Computed values

alpha-silver gallate (#166)
functional: GW (G0W0 from r²SCAN)
theoretical widest gap near the Fermi level: 2.081 eV
theoretical gap between filled and empty levels: 2.081 eV
experimental value: band gap = 2.38 eV (α, delafossite)

IrRhCuSi (F-43m), neutral Cu-on-Rh antisite, 32-atom cell, from the pure elements
functional: HSE06
remark: doubtful: it includes the strain energy of another functional's geometry
formation energy: 1.14 eV

Sc4AgCu2Al (#166), neutral vacancy on the Sc sublattice (V(Sc)) (8-fold site), supercell size: 32 atoms
functional: r2SCAN
mean outward shift of the defect site's first shell of neighbours: -0.119 Å
largest shift of a host atom: 0.431 Å

bismuth thiobromide (#11)
functional: GLLB-SC
theoretical smallest direct gap: 3.164 eV
experimental value: BiSBr (Pnma): smallest direct gap = 2.03 eV (film, photothermal deflection spectroscopy)

ZrAuZn2 (#225)
functional: PET-OMAD-S (machine-learned potential)
formation energy: -0.37 eV/atom

Sr3Ca2Al5Sn (#187), neutral vacancy on the Sr sublattice (V(Sr)) (5-fold site), supercell size: 33 atoms
functional: r2SCAN
mean outward shift of the defect site's first shell of neighbours: -0.121 Å
largest shift of a host atom: 0.288 Å

Mg3Y2Si3N8 (#6), neutral vacancy on the Mg sublattice (V(Mg)) (site 2 of 2), supercell size: 32 atoms
functional: M05
theoretical gap between filled and empty levels: 2.099 eV
net spin moment of the cell: 2 μB
largest spin moment on one atom: 0.636 μB

YRh2Ga2, film with its surfaces parallel to the (100) planes, about 8 Å thick, orientation given in the ordered crystal's axes, with aluminum in place of the outermost gallium
functional: r2SCAN
work function: 4.01 eV

zirconium monosulfide (#109)
functional: optB88-vdW
volume: 18.0 Å³/atom
experimental value: ZrS (P4/nmm): volume = 19.88 Å³/atom (diffraction)

Cr5Mn, film with its surfaces parallel to the (100) planes, thickness ≈ 13 Å, indexed as {100} in the underlying cubic cell, Mo substituted for the outermost Cr
functional: HSE12s
density of states within about 0.2 eV of the Fermi level: 0.542 states/eV per atom

Ru2ZnO6 (P42/mnm), (001) surface, 9.1 Å film
functional: r2SCAN
work function: 5.56 eV

MgZnGa (#12)
functional: PET-MAD-S 1.6 (machine-learned potential)
lowest optical phonon at the zone centre (negative if imaginary): 72.01 cm⁻¹

ZrSeTe (#186), 2D form, layer count 3
functional: LDA
theoretical band gap: 0.00 eV

ScPt12Sn3 (P4/mmm), neutral Pt vacancy (site 1 of 5), 32-atom cell
functional: HSE06
density of states within about 0.4 eV of the Fermi level: 0.348 states/eV per atom

AgAuPdSn (#216), (1 1 0) surface, 9.2 Å thick layer
functional: r²SCAN+rVV10
remark: doubtful
density of states within about 0.2 eV of the Fermi level: 0.307 states/eV per atom

TaNbMoMn (F-43m), (110) surface, 4.4 Å film
functional: r2SCAN
mean distance to the nearest neighbour: 2.485 Å
distance between the film's outermost nuclei: 2.249 Å
shortest distance between two atoms: 2.430 Å

Hf2NiC (Cmcm), (001) surface, 8.4 Å film
functional: r2SCAN
work function: 3.64 eV

NbW3 (#225)
functional: PET-OMAD-S (machine-learned potential)
shear modulus (Hill average): 98.28 GPa
Young's modulus (Hill average): 261.6 GPa
elastic constant C11: 392.5 GPa
elastic constant C12: 190.0 GPa
elastic constant C44: 96.37 GPa
Poisson's ratio (Hill average): 0.331

LiTiIrSi (#216), neutral vacancy on the Li sublattice (V(Li)), relative to the pure elements, supercell of 64 atoms
functional: vdW-DF2
remark: doubtful: it includes the strain energy of another functional's geometry
formation energy: 0.49 eV

ordered Hg0.2Zn0.8S0.6Se0.4 (#44), (1 0 0) surface, 3.9 Å thick layer
functional: PBEsol
electron affinity: 3.75 eV

Fe5CoNi4 (P4/mmm), (110) surface, 5.2 Å film
functional: r2SCAN
density of states within about 0.2 eV of the Fermi level: 0.834 states/eV per atom
largest spin moment on one atom: 3.268 μB

In2Po5, substitutional Zn impurity at the In site (Zn(In)) in a sheet, 1 in every 10 substituted
functional: r2SCAN
remark: doubtful
net spin moment of the cell: 0.499 μB
largest spin moment on one atom: 0.074 μB

ScPt2Sn (#194)
functional: r²SCAN+SOC
density of states within about 0.4 eV of the Fermi level: 0.392 states/eV per atom

Mg3CuAl3Ge2 (#157), substitutional Ni impurity at the Ge site (Ni(Ge)), 1 in every 6 substituted
functional: PET-OMat-S (machine-learned potential)
substitution energy: -0.42 eV